First-principles data

* platinum ditelluride (PtTe2) in P-3m1: r2SCAN+rVV10 computed band gap 0.00 eV; vs experimental value: PtTe2 (1T monolayer, P-3m1): band gap 0.51 eV (monolayer, film, scanning tunneling spectroscopy)
* SrPbO3 in R-3: r2SCAN computed band gap 1.89 eV; vs experimental value: SrPbO3 (Pnma): band gap 1.76 eV (optical)
* praseodymium hexaboride (PrB6) in Pm-3m: r2SCAN (remark: 4f levels left out) computed band gap 0.00 eV
* Ga2LiSbSe2 in P6_3mc: r2SCAN+rVV10 computed band gap 1.59 eV
* BiLiS2 in R-3m: DD-RSH-CAM with spin-orbit coupling computed band gap 1.38 eV
* Rb6SbTe5O11F7 in P-1: HSE06 computed band gap 4.78 eV
* NbLuYb2O6 in P2_1/c: DD-RSH-CAM with spin-orbit coupling computed band gap 1.83 eV
* Al3GaAg2Na2O8 in P1: HSE06 computed band gap 3.09 eV
* sodium germanide (NaGe) in I4_1/a: r2SCAN computed band gap 0.00 eV
* In2AuKSeS3 in P3m1: HSE06 computed band gap 1.86 eV
* Sr4Be4(PO4)4(OH)3F in P1: HSE06 computed band gap 7.54 eV
* zirconium titanate (ZrTiO4) in P2/c: HSE06 computed band gap 4.75 eV; vs experimental value: ZrTiO4 (alloy, Pbcn): band gap 3.65 eV (diffuse reflectance at room temperature)
* C8P4N12S8 in P-1: r2SCAN+rVV10 computed band gap 3.52 eV
* PtNa2O2 in Immm: DD-RSH-CAM with spin-orbit coupling computed band gap 4.28 eV
* CuGdO2 in R-3m: HSE06 computed band gap 3.91 eV
* ZnIn2F6 in Pnma: HSEsol computed band gap 4.26 eV
* Pa3Ge in P4_2/n: r2SCAN computed band gap 0.00 eV
* Mo35KSb14P28 in P-6: r2SCAN+rVV10 computed band gap 0.00 eV
* BiCu2SbSe4 in Pmn21: HSE06 computed band gap 1.12 eV
* AlSiTe in R-3m: an optimally tuned hybrid with spin-orbit coupling computed band gap 1.58 eV
* TaZnLiO4 in Imma: G0W0 with spin-orbit coupling computed band gap 4.28 eV
* Ac2BaO4 in Cmcm: r2SCAN computed band gap 3.06 eV
* Nb16Sn5C12 in P-6m2: r2SCAN computed band gap 0.00 eV
* CuBTe2 in I-42d: r2SCAN+rVV10 computed band gap 1.24 eV
* YB2C2 in P4/mbm: HSE06 computed band gap 0.00 eV; vs experimental value: band gap 0 eV (a metal, no gap)
* Cd3SiO4F2 in P2_1/m: HSE06 computed band gap 3.01 eV
* Au3In in P63/mmc: r2SCAN+rVV10 computed band gap 0.00 eV
* ZrMgCa3O6 in R-3c: HSE06 computed band gap 5.72 eV
* CuLiNaPO4 in C222_1: HSE06 computed band gap 3.61 eV
* NaK2SbO4 in P2/c: r2SCAN computed band gap 2.95 eV
* V4RbO10 in P-1: PBE0 computed band gap 2.73 eV
* Zn5OS4 in P1: HSE06 computed band gap 2.76 eV